r2SCAN gives a (211)-oriented Ga1 Ta2 surface (I4/mcm) a WF of 4.46 eV.
r2SCAN predicts that Hf5O2N5 (C2/m) has a plasma energy ħω_p (r2SCAN) of 2.99 eV, a 300 K resistivity of 8-nm-wide square nanowires calculated with the r²SCAN functional of 37.8 μΩ-cm, a Ziman resistivity ρ_e-ph at T = 77 K (r²SCAN) of 5.63 μΩ-cm, an electron transport lifetime τ_tr at 300 K (Drude model, r2SCAN) of 10.9 fs, a phonon-limited (1/ρ)(dρ/dT) at T = 300 K from r2SCAN of 0.445 % per K and a resistivity anisotropy ρ_max/ρ_min of 7.72.
r2SCAN+rVV10 gives O8 Pb2 Ti3 (C2/m) a bulk modulus of 95 GPa.
Boltzmann equation in the hybrid HSE06 gives Cr1 Fe1 Mg1 O4 (Imma) a coherence fraction κ_C/κ_L at 300 K (HSE06, BTE) of 1.44 % and a HSE06 mean relative line width of the phonon modes at 300 K from the Peierls-Boltzmann equation of 1.01 %.
r2SCAN+rVV10 predicts that a (100)-oriented Se7 Y4 surface (P-42m) has a WF of 3.75 eV.
r2SCAN+rVV10 gives Ni8 Ru1 (I4/mmm) a net spin moment of 0.86 Bohr magnetons per atom.
HSE06 with spin-orbit coupling predicts that β-cadmium diphosphide (P43212) has a CB-edge spin splitting Δ_c from HSE06 of 2 meV, a HSE06+SOC band gap of 2.12 eV, a HSE06 spin splitting at the valence band maximum of 27 meV, a difference between the minimum direct gap and the fundamental gap (HSE06+SOC) of 0.19 eV and a valley splitting at the valence band maximum (HSE06) of 27 meV. As measured, CdP2 (P43212) has a band gap of 2.02 eV (single crystal, 293 K).
r2SCAN predicts that lanthanum fluoride selenide (LaSeF) (P63/mmc) has a V/N of 21.2 Å³/atom.
HSE06 predicts that GaAl2N3 (Cmc21) has a V/N of 10.7 Å³/atom.
DD-r2SCANH with spin-orbit coupling gives O6 Sn3 W1 (C2/c) a theoretical E_g of 3.29 eV.
vdW-DF-cx gives As3 S1 Te2 (P-3m1) a calculated density of 5.87 g/cm^3, a formation energy ΔE_cp relative to the most competing phases of 13 meV/atom and a total density of states (TDOS) at E_F of 0.03 per eV per atom.
r2SCAN gives Ni2MnSi (Fm-3m) a maximum local moment m_max of 3.58 μB, a magnetization of 1.10 T, an abs((N_↑ − N_↓)/(N_↑ + N_↓)) at E_F of 23 % and an energy change from FM to the most stable non-FM ordering of 72 meV per magnetic atom.
r2SCAN+rVV10 gives Al1 K1 Te2 (I4/mcm) a calculated density of 4.21 g/cm^3, a formation energy ΔE_cp relative to the most competing phases of -84 meV/atom and a crystal binding energy relative to isolated atoms of 3.37 eV/atom.
r2SCAN gives magnesium thiocyanate (Mg(SCN)2) (C2/m) a net spin moment of 0.00 Bohr magnetons per atom.
r2SCAN gives Be2 W1 (Fd-3m) a shear modulus μ of 196 GPa and a Young's modulus (Y) of 458 GPa.
r2SCAN predicts that A15 Mo3Al has a bulk modulus of 236 GPa.